Simulation summary

Task: estimate the DFT-HSE06 result for trigonal LuYO2(O2) [P3m1].
Answer: calculated band gap 4.8 eV

Q: What does DFT-r2SCAN give for VZnAl2 [I4/mmm]?
A: The density is 4.87 g/cm³, the energy above competing phases is 69 meV/atom, the cohesive energy is 3.53 eV/atom and the states at Fermi level is 0.41 per eV per atom.

Task: estimate the r2SCAN+rVV10 result for orthorhombic Mg2CdSe3 [Cmc21] (temperature: 300).
Answer: lattice thermal conductivity along c at 300 K by the Boltzmann equation in r2SCAN 6.24 W/(m K)

Q: What does HSEsol give for Ca3PbSe4 [Pmmm]?
A: The calculated least direct gap is 2.48 eV, the calculated band gap with spin-orbit coupling is 1.80 eV, the density is 5.07 g/cm³ and the energy above competing phases is 14 meV/atom.

Task: estimate the DFT-r2SCAN result for a (001)-oriented orthorhombic Ba2Si5N8 surface [Pmn21] (remark: may be polar).
Answer: surface energy 2.0 J/m²

Task: estimate the r2SCAN, initial state alone result for Sr4In2O7 [P21/c] (element: O).
Answer: mean initial-state estimate of the O 1s binding energy 526.29 eV and range of the initial-state estimates of O 1s over the sites 1.28 eV

Task: estimate the DFT-HSE06 result for zinc-blende GaN [F-43m].
Answer: formation energy -0.6 eV per atom
In the lab, GaN (P63mc) shows a formation enthalpy of -160 kJ/mol (298 K, thermochemical tables).

Task: estimate the DFT-r2SCAN result for monoclinic Ba(N3)Cl [P21/m].
Answer: density 3.67 g/cm³, energy above competing phases 15 meV/atom and cohesive energy 4.61 eV/atom

Q: What does r2SCAN+rVV10 give for the (100) surface of Ag2HgSnTe2Se2 [C2]?
A: The surface energy is 0.4 J/m².

Q: What does isotropic Eliashberg theory in r2SCAN give for hexagonal Ti3SiN2 [P63/mmc]?
A: The superconducting temperature by isotropic Eliashberg theory is 3.0 K.

Q: What does DFT-r2SCAN give for orthorhombic BaBiSe3 [P212121]?
A: The formation energy is -1.2 eV per atom.

Q: What does DFT-HSE06 give for triclinic Ge7Si9 [P1]?
A: The net magnetic moment is 0.0 μB per atom.

Task: estimate the DFT-HSE06 result for orthorhombic BaZnS2 [Pnma].
Answer: calculated least direct gap 2.79 eV

Task: estimate the DFT-HSE06 result for orthorhombic CsYHgSe3 [Cmcm].
Answer: calculated least direct gap 2.33 eV, density 5.66 g/cm³ and energy above competing phases -11 meV/atom
In the lab, it shows a band gap of 2.54 eV (single crystal, (001) face, single-crystal optical absorption) and a density of 5.954 g/cm³ (orthorhombic, single crystal, 153 K, calculated from X-ray cell).

Task: estimate the r2SCAN+rVV10 result for the (11-2) surface of Cu2TeSe2 [C2/m].
Answer: surface energy 0.1 J/m²

Q: What does r2SCAN+rVV10 give for orthorhombic YTeBr [Pmmn]?
A: The bulk modulus is 24 GPa.

Task: estimate the DFT-r2SCAN result for marcasite-type iron diphosphide.
Answer: electronic permittivity by r2SCAN 18.27

Q: What does DFT-r2SCAN give for monoclinic Y2C2Te [C2/c]?
A: The net magnetic moment is 0.0 μB per atom.

Task: estimate the HSE06, of the electrons alone, at long wavelengths result for hexagonal dilithium peroxide.
Answer: birefringence 0.235 and refractive index 1.634

Task: estimate the perturbation theory (r2SCAN) result for trigonal Sr2Bi2Te5 [P-3m1] (temperature: 600, bands: hse06, carriers: electrons, doping: 19).
Answer: electronic permittivity, as AMSET was given it 11.8

Q: What does r2SCAN+rVV10 give for the (010) surface plane of orthorhombic BaSi (barium monosilicide) [Cmcm]?
A: The work function is 1.7 eV.

Q: What does at 0 K, r2SCAN+rVV10 give for tetragonal Al2SiTe [I-42d]?
A: The largest clamped Pockels coefficient r is 2.66 pm/V, the largest clamped n³r is 80.2 pm/V and the clamped n³r over the permittivity along the field in the best direction is 6.76 pm/V.

Task: estimate the DFT-r2SCAN result for a (101)-oriented tetragonal SrPtSn3 surface [I4mm].
Answer: surface energy 0.7 J/m²

Q: What does DFT-r2SCAN give for Ti4C3N [R-3m]?
A: The density is 5.03 g/cm³, the energy above competing phases is 6 meV/atom, the cohesive energy is 7.04 eV/atom and the states at Fermi level is 0.18 per eV per atom.

Q: What does DFT-HSE06 give for orthorhombic vanadium(III) orthophosphate [Cmcm] (temperature: 300)?
A: The share of the heat-carrying phonons' scattering that is by four-phonon collisions at 300 K by the Boltzmann equation in HSE06 is 3.3 % and the free path beyond which half of the heat is carried at 300 K by the Boltzmann equation in HSE06 is 47.8 nm.

Q: What does HSE06, with r2SCAN's spin-orbit correction give for scheelite-type zirconium orthogermanate?
A: The calculated band gap in the photodiode is 5.77 eV.

Task: estimate the DFT-r2SCAN result for hexagonal ThRhGa [P-62m].
Answer: volume 20 Å³ per atom

Task: estimate the DFT-r2SCAN result for ferroelectric orthorhombic hafnium dioxide.
Answer: static dielectric constant 22
In the lab, HfO2 (orthorhombic ferroelectric, Pca21) shows a static permittivity of 30 (approximate value, polycrystalline film).

Task: estimate the Meep, on PBEsol result for monoclinic TiW3P4 [Pm] (gap: HSE06).
Answer: mask's difference in best focus between two pitches 5.4 nm and contrast of the mask's dense lines 95.6 %

Task: estimate the DFT-r2SCAN result for hexagonal Sc3CuAl3Ge2 [P-62m].
Answer: volume 17 Å³ per atom

Q: What does strained cells' stresses (r2SCAN) give for clinopyroxene MgGeO3 [C2/c]?
A: The longitudinal modulus, as AMSET was given it is 226 GPa.

Task: estimate the DFT-r2SCAN result for trigonal Sc2O2S (scandium oxysulphide) [P-3m1].
Answer: density 3.79 g/cm³, energy above competing phases 7 meV/atom and cohesive energy 6.66 eV/atom